Simulation summary

We ran r2SCAN on InAl2NAs2 (P3m1) (+1.5% biaxial strain parallel to (0001)) and found that its strain energy is 5.054 meV/atom and its mean in-plane stress (negative in compression) is 2.654 GPa. When Na3Ag2AuF6 (C2/m) is calculated with PBEsol, the static dielectric constant is 5.8. We ran r2SCAN on PdAuNiSn (P3m1) and found that its DOS within ~0.2 eV of EF is 0.456 states/eV per atom, its ⟨vF⟩ is 5.115 10⁵ m/s, its isotropically averaged Drude plasma energy is 4.849 eV, its Drude plasma frequency for light polarized in the basal plane is 5.056 eV, its intraband plasma energy for polarisation parallel to the c axis is 4.404 eV and its (ρλ)_avg over directions is 12.50 10⁻¹⁶ Ω m². We ran r2SCAN on ordered Zr1.5Ti0.5InC (P3m1) and found that its density ρ is 6.791 g/cm³, its mean distance to the closest neighbouring atom is 2.466 angstrom, its unit cell dimension a is 3.310 angstrom, its cell length c is 14.83 angstrom and its average distance from the Ti site to its 3 nearest neighbors is 2.175 angstrom. We ran PET-OMat-S (machine-learned potential) on ScAl5N6 (P-4m2) and found that its E_f is -1.44 eV per atom. We ran HSE06 on NaAgLiSb (P63mc) (+0.5% biaxial strain parallel to (0001)) and found that its mean atomic volume is 22.3 A^3/atom. We ran SevenNet-l3i5 (machine-learned potential) on Ba2MgIn3 (Cm) (+1.5% (001) biaxial strain, out-of-plane dimension fixed) and found that its strain energy is 3.124 meV/atom and its mean in-plane stress (negative in compression) is 0.959 GPa. When HfRh2Ga (Immm) is calculated with r2SCAN, the DOS within ~0.4 eV of EF is 0.274 states/eV per atom. When ordered InAlTe1.5S1.5 (Cm) is calculated with BEEF-vdW, the E_f is -0.52 eV per atom. We ran r2SCAN on SrLaPSe (R3m) (+0.8% biaxial strain in the (0001) plane) and found that its strain perpendicular to the (0001) plane is -0.632 %. When Al5N2P2Sb (R3m) (under uniaxial strain of +2.25% in the [11-20] direction, other dimensions fixed) is calculated with HSE06, the strain energy is 2.686 meV/atom and the axial stress under uniaxial loading (tensile positive) is 2.612 GPa. When RbFeO6Cl (P312) is calculated with HSE06+BSE, the exciton binding energy (lowest direct state) is 1.773 eV and the photon energy of the first optically allowed exciton resonance is 2.458 eV. When PtB (platinum monoboride) (P63/mmc) is calculated with rev-vdW-DF2, the mean atomic volume is 11.1 A^3/atom. Experiment gives PtB (P63/mmc) a volume of 9.91 Å³/atom (diffraction). When BaScSn (P4/nmm) is calculated with HSE06, the theoretical band gap is 0.00 eV. When NbW3 (Immm) (at 2 GPa) is calculated with HSE06, the DOS within ~0.2 eV of EF is 0.305 states/eV per atom and the ⟨vF⟩ is 9.082 10⁵ m/s. We ran rVV10 on As2S2Te (R3m) and found that its mean atomic volume is 23.7 A^3/atom.